DFT results

[GLLB-SC] hafnium zirconium sulfide HfZrS₄ in C2/m (remark: doubtful): electron effective mass = 0.72 m_e
[r2SCAN+D3(BJ)] Ga2SeS in P63mc, sheet, 4 layers: average distance from each atom to its closest neighbor = 2.393 angstrom, separation of the outermost nuclei along the surface normal = 28.46 angstrom, average spacing between adjacent layers = 7.930 angstrom
[LDA] Zr₃Hf₃C₂N₂ in P1, selenium dopant on a nitrogen site (next to 4 Hf and 2 Zr), sublattice concentration 1/6: cell length a = 3.288 angstrom, unit cell dimension b = 5.693 angstrom, unit cell dimension c = 8.035 angstrom, average bond length at the dopant site (6 nearest neighbors) = 2.493 angstrom, relative variation of the volume per atom = 3.813 %
[PBE] zirconium titanium molybdenum silicide ZrTi₃Mo₄Si₈ in C2, neutral interstitial carbon atom, 32-atom simulation cell: mean density of states in a window of roughly ±0.4 eV centred on EF = 0.596 states/eV per atom
[r2SCAN+SOC] cubic ReO₃ in Pm3̄m, tungsten dopant on a rhenium site, sublattice concentration 1/8 (remark: doubtful: the k-mesh, or the interpolation on it, may be too coarse): mean density of states in a window of roughly ±0.4 eV centred on EF = 0.217 states/eV per atom
[LDA] sylvanite AgAuTe₄, sulfur dopant on a tellurium site (3-fold site), sublattice concentration 1/16 (remark: doubtful: it includes the strain energy of another functional's geometry): substitution energy E_sub = 0.14 eV
[PBEsol] insoluble anhydrite (CaSO₄), (001) slab, 14.0 Å thin film: ionization potential (IP) = 7.18 eV
[PBEsol] ScAl2GaO6 in Cm: electron effective mass = 0.39 m_e
[GLLB-SC] H₂P₂ZrO₆ in P3̄m1: theoretical minimum direct band gap = 7.715 eV
[PBE] LaNi2B2C in I4/mmm, neutral La vacancy, 30-atom cell: mean density of states in a window of roughly ±0.4 eV centred on EF = 0.318 states/eV per atom
[PBEsol] Ge5SSe2Te2 in Cm (remark: doubtful: the gap is so narrow that the bands may be inverted): directional harmonic mean hole mass ⟨1/mh*⟩⁻¹ = 0.079 m_e
[r2SCAN+D3(BJ)] antifluorite Mg₂Si(110), 9.0 Å thin film: ionization potential (IP) = 3.98 eV
[PBE] aluminum gallium oxide Al₃GaO₆ in Cm: average distance from Ga to its 4 nearest neighbors = 1.977 angstrom, average distance from Al to its 4 nearest neighbors = 1.830 angstrom
[PBEsol] In₃PSb₂(010) in Imm2, 6.7 Å thin film: γ_surf = 0.50 J m-2
[HSE06@PBE] indium gallium aluminum arsenide InGaAlAs₃ in P3m1, (112̄0) slab, 6.2 Å thin film: electron affinity χ = 4.49 eV
[PBE] zinc chromium sulfide ZnCr₂S₄ in I4₁/amd, antimony dopant on a sulfur site, sublattice concentration 1/16: theoretical occupied-unoccupied gap = 0.000 eV
[PBE] Au5Sn in R32 (remark: doubtful): mean density of states in a window of roughly ±0.4 eV centred on EF = 0.257 states/eV per atom
[SevenNet-0 (machine-learned potential)] Rh-Al compound RhAl₂ in P4/mmm, neutral rhodium vacancy, 24-site supercell, μ_Al at the Al-rich limit: defect formation enthalpy ΔHf = -0.08 eV
[PBE+D3(BJ)] Ge5Si2C5 in Pm (remark: doubtful: it includes the strain energy of another functional's geometry): enthalpy of formation = 0.45 eV/atom
[PBEsol] KNa2AsO4 in I-42m, (100) surface, 5.7 Å film: theoretical bandgap energy = 3.37 eV
[PET-OMat-S (machine-learned potential)] SnSi₄C₃Ge₂ in P3m1, neutral germanium vacancy (3-fold site), 30-atom simulation cell, with respect to the elemental phases: defect formation enthalpy ΔHf = -0.52 eV
[r2SCAN] vanadium cobalt silicide VCoSi in F4̄3m (remark: doubtful): directional harmonic mean hole mass ⟨1/mh*⟩⁻¹ = 0.726 m_e
[WC] aragonite-type PbCO₃: theoretical minimum direct band gap = 3.175 eV; vs experimental value: band gap = 4.4 eV
[PET-OMat-S (machine-learned potential)] Sn₂Pb₃Se₂Te₃ in Imm2 (remark: without LO-TO splitting): top zone-centre optical mode = 132 cm⁻¹
[PBEsol] Heusler TiFe2Sn in Fm-3m: average volume per atom = 13.2 Å³ per atom; vs experimental value: volume = 13.96 Å³/atom (diffraction)
[HSE06] rock-salt CsF(110), 8.5 Å thin film: electron affinity χ = 0.83 eV
[PBEsol] AlNbO4 in P21, (100) surface, 4.9 Å film: γ_surf = 1.07 J m-2
[PBE+rVV10L] WNbS₃Se in P3m1 (remark: doubtful): mean density of states in a window of roughly ±0.4 eV centred on EF = 0.391 states/eV per atom
[PBE] Ga₃AlAs₂Bi₂ in P3m1, neutral aluminum antisite on the gallium site (site 2 of 3), 32-atom simulation cell: average nearest-neighbor outward relaxation at the defect site = -0.013 angstrom, greatest distance moved by any host atom = 0.024 angstrom
[PBE] manganese platinum selenide MnPtSe₄, 2D sheet: enthalpy of formation = -0.41 eV/atom
[PBE] Fe-Co-Ag compound Fe₂CoAg in Pmmm, (110) slab, 4.3 Å thin film: mean density of states in a window of roughly ±0.2 eV centred on EF = 1.075 states/eV per atom, spin polarisation in the vicinity of the Fermi level = -72.30 %, maximum spin magnetic moment on a single atom = 2.820 Bohr magnetons
[rSCAN] Fe2CoNi3O8 in R-3m (remark: doubtful: it includes the strain energy of another functional's geometry): enthalpy of formation = -1.34 eV/atom